First-principles data

TaNb2Se3 (R32)
functional: r²SCAN
N(E) within ~0.4 eV of EF: 0.654 states/eV per atom
Hill shear modulus: 84.44 GPa
VRH-averaged elastic modulus E: 216.1 GPa
Poisson's ratio (Voigt–Reuss–Hill average): 0.280
longitudinal wave velocity of the polycrystalline aggregate: 5.416 km s⁻¹
transverse sound velocity vt of the polycrystalline aggregate: 2.995 km s⁻¹

(110) B2 zirconium cobalt surface (Pm-3m), 6.7 Å thick layer
functional: PBEsol+SOC
remark: not the ground state
N(E) within ~0.2 eV of EF: 0.808 states/eV per atom
highest spin magnetic moment among all atomic sites: 0.348 μB
largest single-atom μ_orb (magnitude): 0.020 μB

In5GaAl3As9 (P1), far pair
functional: HSE06
cell length a: 9.346 Å
b lattice parameter: 11.07 Å
lattice constant c: 11.07 Å
minimum Ga–Ga separation: 7.122 Å

GaAl3As2P2 (Pm)
functional: r²SCAN
calculated largest energy gap near the Fermi level: 1.775 eV
calculated energy of the lowest unoccupied state relative to the highest occupied state: 1.775 eV

Ru6CoRhAl8 (Cmmm)
functional: r²SCAN
energy relative to the composition-weighted average of Ru3CoAl4 and Ru3RhAl4 in their I4/mmm forms: 0.774 meV atom⁻¹

rock-salt scandium arsenide (Fm-3m)
functional: r²SCAN
cell volume per atom: 20.5 Å³ per atom
experiment: volume = 20.39 Å³/atom (diffraction)

(001) Zr2TiN2 surface (C2/m), 11.3 Å thick layer
functional: PBEsol
surface energy: 2.32 J/m²

(010) CaLa2ZrO6 surface (P21/c), 9.0 Å thick layer
functional: HSE06
CBM depth below vacuum: 1.70 eV

Al3InSbTe3 (Immm)
functional: PET-MAD-S 1.6 (machine-learned potential)
Hill shear modulus: 37.71 GPa
VRH-averaged elastic modulus E: 93.34 GPa
highest Gamma-point phonon wavenumber of the calculated cell: 234.8 cm⁻¹
energy relative to the composition-weighted average of In4SbTe3 and Al4SbTe3 in their I4/mmm forms: 22.55 meV atom⁻¹
Poisson's ratio (Voigt–Reuss–Hill average): 0.237
longitudinal wave velocity of the polycrystalline aggregate: 4.378 km s⁻¹

GaSH (P1), As substituting for S (site 1 of 2), 1 in 8
functional: r²SCAN+D3(BJ)
net μ_spin per cell: 1 μB
highest spin magnetic moment among all atomic sites: 0.249 μB

Mg2Rh5NiB2 (P4/mbm), neutral Mg_Ni, 40 atoms per supercell, pure elements as reference
functional: r²SCAN+rVV10
E_form: -1.08 eV

Al3PAs2 (I-4m2), neutral H_i, 30-atom simulation cell
functional: PBEsol
remark: doubtful
net μ_spin per cell: 0.407 μB
highest spin magnetic moment among all atomic sites: 0.040 μB